First-principles data

Compound	Symmetry	System	observed	Method	Remark	Calculated band gap [eV]
ordered Hf<sub>0.5</sub>Zr<sub>0.5</sub>O<sub>2</sub>	Pc, No. 7	+1% strain along [100], no Poisson relaxation	-	PBE0@PBE	-	6.43
Cu<sub>2</sub>CdSnS<sub>4</sub>	P-3m1, No. 164	at a pressure of 5 GPa	Cu2CdSnS4 (tetragonal, I-42m) at ambient pressure: band gap 1.39 eV	PBE+D3(BJ)	-	0.00
YTi<sub>2</sub>Sn<sub>2</sub>Sb	P4mm, No. 99	at a pressure of 2 GPa	-	PBE	-	0.00
alpha-CsCl	Pm-3m	-	band gap 8.1 eV	HSE06@PBE	-	6.28
ordered WGe<sub>0.2</sub>Si<sub>1.8</sub>	Fmm2, No. 42	-3% (001) biaxial strain, out-of-plane dimension fixed	-	PBE	-	0.00
AgAl5Se8	F-43m	-4.5% biaxial strain in the (001) plane	-	HSE06@PBE	-	1.96
TiSnS4	-	sheet	-	PBE	doubtful: the gap is so narrow that the bands may be crossed or inverted	0.06
PbHgSeTe	P3m1	-	-	HSEsol	doubtful: the step to a band edge, which was taken from another method's bands, may not hold here	0.32
MgZn3S4	P3m1	+1% biaxial strain in the (0001) plane	Zn0.75Mg0.25S (alloy, P63mc): band gap 3.95 eV (film, 300 K, optical transmission)	PBEsol+D3(BJ)	-	2.22
PbSnHfTiO<sub>6</sub>	F-43m, No. 216	-	-	HSE03	doubtful: the step to a band edge, which was taken from another method's bands, may not hold here	3.22
YInN<sub>2</sub>	P2<sub>1</sub>/m, No. 11	+3% (010) biaxial strain, out-of-plane dimension fixed	-	HSE06@PBE	-	1.02
1T-TaS2	P-3m1	-	-	PBE+D3(BJ)	-	0.00
CuBiS2	P3m1	at 4 GPa	CuBiS2 (Pnma) at ambient pressure: band gap 1.65 eV	PBE	-	0.00
trigonal VReS3Se	P3m1, #156	fixed WReS3Se cell	-	PBE+D3(BJ)	-	0.00
TiPtSe2Te2	P-3m1	at 2 GPa	-	r2SCAN+rVV10	-	0.00
Ag2GaAlO4	C2/m	on the lattice of Na2GaAlO4	-	HSE06@PBE	-	1.90
LiMg2Pt	Fm-3m	-	-	revPBE	-	0.00
Sb<sub>2</sub>WO<sub>6</sub>	Aea2, No. 41	(010)-plane biaxial strain: +3%	Sb2WO6 (P-1): band gap 2.38 eV (nanostructure, UV-vis absorption edge of a suspension)	LDA	-	1.46
SiC3	P-4m2	-	-	TPSS	-	1.35
AgI	Fm-3m, No. 225	-	AgI (cubic): band gap 2.8 eV	PBE0@PBE	-	2.24
NiSi2	Fm-3m	+0.75% biaxial strain in the (001) plane	-	r2SCAN	-	0.00
MoSeTe	P-6m2	-	-	HSE06@PBE	-	1.07
In<sub>6</sub>Al<sub>2</sub>N<sub>7</sub>P	Cm, No. 8	-	-	HSE06	-	0.00
Janus SnSSe	P3m1, No. 156	-	SnSSe (alloy, P-3m1): band gap 1.59 eV (nanostructure, diffuse reflectance)	r2SCAN+rVV10	-	1.20
ordered SnTe<sub>0.5</sub>S<sub>0.5</sub>	P4/mmm, No. 123	-	-	rev-vdW-DF2	-	0.00
LuNbO<sub>4</sub>	P-4m2, No. 115	at a pressure of 5 GPa	-	PBE	-	1.44
V<sub>2</sub>TaNbO<sub>8</sub>	Immm, No. 71	under uniaxial strain of +1.6% in the [001] direction	-	PBEsol	-	0.00
beta-NaS	-	-	-	HSE06	-	2.41
CdZn<sub>5</sub>SeTe<sub>5</sub>	P3m1, No. 156	(11-20)-plane biaxial strain: +2.4%	-	HSE06@PBE	-	0.98
zincblende AlP	F-43m, No. 216	under uniaxial strain of +1.6% in the [110] direction	unstrained AlP (F-43m): band gap 2.42 eV (298 K)	B3LYP	-	2.86
wurtzite AlN	P6<sub>3</sub>mc, No. 186	-	band gap 6.2 eV (wurtzite, 298 K)	HSE06	-	5.71
InAlPAs	Pmm2, No. 25	under +1.5% shear between [100] and [001]	-	rSCAN	-	1.46